PBEsol+D3 run on SnSSe (space group #12), freestanding sheet, N = 3 layers (remark: doubtful) finished: electron effective mass = 0.33 m_0
r2SCAN meta-GGA run on GaInN2 (space group #156), neutral N self-interstitial, simulation box of 36 atoms finished: net spin magnetization integrated over the cell = 1.074 Bohr magnetons, max. atomic spin moment ms = 0.299 Bohr magnetons
DFT-LDA run on Cu3Au-type MnNi3 (remark: doubtful) finished: avg. Fermi velocity vF = 2.421 10⁵ m/s
DFT-LDA run on Mg5ZnO6(010) surface (space group #65), 6.3 Å thin film finished: conduction band minimum below the vacuum level = 2.4 eV
RPBE run on Fe3Co2Ni(010) surface (space group #65), 5.8 Å thin film finished: E_vac − EF = 4.3 eV
rev-vdW-DF2 run on α-SnS, freestanding sheet, N = 3 layers finished: average nearest-neighbor distance ⟨dNN⟩ = 2.626 Å, geometric thickness (center to center of the outermost atoms) = 14.23 Å, mean interlayer distance = 5.661 Å
r2SCAN+D3(BJ) run on Sn3SiS8, freestanding sheet finished: E_vac − E_VBM = 6.9 eV
GGA-PBE run on In5GaAs6 (space group #8) finished: shortest interatomic distance = 2.517 Å
DFT-LDA run on HfWO4(010) surface (space group #65), 10.4 Å thin film (remark: doubtful: it includes the strain energy of another functional's geometry) finished: surface energy γ = 1.3 J/m2
GGA-PBE run on Ag2CuSn (space group #59) finished: volume = 18 A^3/atom
SCAN run on RbSn2AsBr2 (space group P-6m2), Cl substituting for Br, 1 in 8 (remark: doubtful: it includes the strain energy of another functional's geometry) finished: ΔE_sub = -0.3 eV
GGA-PBE run on MgZnSSe(11-20) surface (space group #156), 12.1 Å thin film finished: average nearest-neighbor distance ⟨dNN⟩ = 2.402 Å, vertical distance between the film's topmost and bottommost nuclei = 10.84 Å, shortest interatomic distance = 2.289 Å
GGA-PBE run on bcc Sr finished: volume = 54 A^3/atom; vs lab value: Sr (Fm-3m): volume 56.32 Å³/atom (diffraction)
revPBE run on FeCoNi(100) surface (space group #107), 3.7 Å thin film finished: net spin moment = 1.8 μB per atom
HSE06@PBE run on wurtzite ZnSe(11-20) surface, 4.0 Å thin film finished: calculated Eg = 3.7 eV; vs lab value: bulk ZnSe (wurtzite, P63mc): band gap 2.8 eV
PET-MAD-S 1.6 (machine-learned potential) run on MgZnO2 (space group P3m1), (11-20) surface, 4.9 Å film finished: surface energy γ = 1.4 J/m2
MACE-MPA-0 (machine-learned potential) run on Co2RuNi2Si10 (space group #44) finished: GH = 46.03 GPa, Young's modulus (Voigt–Reuss–Hill average) = 127.1 GPa, maximum zone-centre vibrational frequency of the computational cell = 381.6 1/cm, Poisson's ratio (Voigt–Reuss–Hill average) = 0.380, longitudinal acoustic velocity (polycrystalline average) = 6.881 km s⁻¹, vt (polycrystal) = 3.023 km s⁻¹
MACE-MPA-0 (machine-learned potential) run on TiSiN2O (space group #9) finished: enthalpy of formation = -1.7 eV atom⁻¹
MS2 run on PtS2 (space group P-3m1), sheet, 4 layers finished: electron effective mass = 0.38 m_0
PET-OMAD-S (machine-learned potential) run on In2GaAs2Sb (space group P3m1), (11-20) surface, 4.3 Å film finished: surface energy γ = 0.4 J/m2
DFT-LDA run on ZrSn2SSe5 (space group P3m1), In substituting for Sn (site 2 of 2), 1 in 8 (remark: doubtful) finished: net spin magnetization integrated over the cell = 0.000 Bohr magnetons, max. atomic spin moment ms = 0.000 Bohr magnetons
GGA-PBE run on PdNiGe (space group P4/nmm) finished: cell parameter a = 3.637 Å, unit-cell parameter c = 6.297 Å; vs lab value: a = 3.595, c = 6.272 Å (PbFCl type, X-ray diffraction)
HSE06 hybrid DFT run on BiSbSeTe2 (space group #6), freestanding sheet, N = 2 layers (remark: doubtful) finished: conduction band minimum below the vacuum level = 4.3 eV
SevenNet-0 (machine-learned potential) run on Y4Ti3NiO12 (space group #2) (remark: not the ground state) finished: GH = 58.14 GPa, Young's modulus (Voigt–Reuss–Hill average) = 155.9 GPa, maximum zone-centre vibrational frequency of the computational cell = 528.9 1/cm, energy of mixing ΔE_mix (reference states: YTiO3 and YNiO3, both in space group Pnma) = -136.5 meV atom⁻¹, Poisson's ratio (Voigt–Reuss–Hill average) = 0.341, longitudinal acoustic velocity (polycrystalline average) = 6.718 km s⁻¹